Formula; Symmetry; System; Method; Result; observed
zinc-blende CdSe; -; -; rSCAN; cell volume per atom 28.7 A^3/atom; CdSe (P63mc): volume 28.05 Å³/atom (diffraction)
calcite LuBO3; R-3c; -; HSE06@PBE; computed band gap 7.06 eV; -
YScIn2N4; R-3m; -; DFT (PBEsol); "softest optical mode frequency at q = 0 (negative if unstable) 85.75 cm⁻¹; ε∞ (isotropic average) 9.032; mean linear expansion coefficient α at 300 K 9.555 ppm/°C; linear thermal expansivity normal to the c-axis at 300 K 9.248 ppm/°C; linear expansion coefficient α∥c at 300 K 10.17 ppm/°C; average Grüneisen parameter at 300 K 1.943"; -
YGa2; P6/mmm; (0001) in-plane biaxial strain of +3.6%, no out-of-plane cell relaxation; AM05; "electronic density of states near the Fermi level (within about 0.2 eV) 0.523 states/eV per atom; Fermi velocity averaged over the Fermi surface 5.601 10⁵ m/s; ΔE vs. the undeformed cell 34.16 meV atom⁻¹; direction-averaged in-plane stress σip (positive for tension) 6.905 GPa"; -
MgCd2S3; I-4m2; on the lattice of MgZn2S3; DFT (PBE); computed band gap 2.04 eV; -
hexagonal ZnSe; -; -; PBE0@PBE; computed band gap 3.15 eV; band gap 2.83 eV (wurtzite, 300 K)
hcp Zn; -; uniaxially strained by +3.6% along [11-20]; rev-vdW-DF2; "electronic density of states near the Fermi level (within about 0.2 eV) 0.241 states/eV per atom; Fermi velocity averaged over the Fermi surface 12.83 10⁵ m/s; stress along the uniaxial loading direction (positive for tension) 1.973 GPa"; -
rock-salt CaS; Fm-3m; at 1 GPa; PET-OMAD-S (machine-learned potential); "Voigt–Reuss–Hill shear modulus 40.90 GPa; Hill-averaged Young's modulus 100.7 GPa; single-crystal elastic constant C11 141.2 GPa; single-crystal elastic constant C12 22.76 GPa; single-crystal elastic constant C44 31.79 GPa; Poisson's ratio from the Hill-averaged bulk and shear moduli 0.231"; -
B3 BeSe; -; -0.75% equibiaxial strain in (001); DFT (PBE); directionally averaged hole effective mass (harmonic mean) 0.357 mₑ; -
Al2GaN3; P-3m1; -; DFT (PBEsol); "theoretical density 5.296 g/cc; mean nearest-neighbour distance 2.042 Å; lattice parameter along the a axis 2.903 Å; unit cell dimension c 7.116 Å; average distance from the Al site to its 6 nearest neighbors 2.036 Å"; -
PbHg2; P6/mmm; -; DFT (PBEsol); K0 53 GPa; -
Zn2SSe; P-4m2; -; DFT (PBEsol); cell volume per atom 20.8 A^3/atom; -
V3Rh; Pm-3n; -; DFT (PBEsol); K0 237 GPa; -
C; Fd-3m; +0.8% uniaxial strain along [001]; PBE0@PBE; computed direct band gap 7.530 eV; unstrained C (diamond, Fd-3m): smallest direct gap 7.02 eV (single crystal, 295 K, reflectance)
CdTl2Te4; I-4; -; PET-OMAD-S (machine-learned potential); "single-crystal elastic constant C44 18.78 GPa; Poisson's ratio from the Hill-averaged bulk and shear moduli 0.268; longitudinal wave speed cL in a polycrystal 2.480 km s⁻¹; transverse sound velocity vt of the polycrystalline aggregate 1.397 km s⁻¹; Debye temperature derived from elastic moduli 141.4 K"; -
β-Li3Sb; -; -; DFT-LDA; effective mass of electrons 0.37 mₑ; -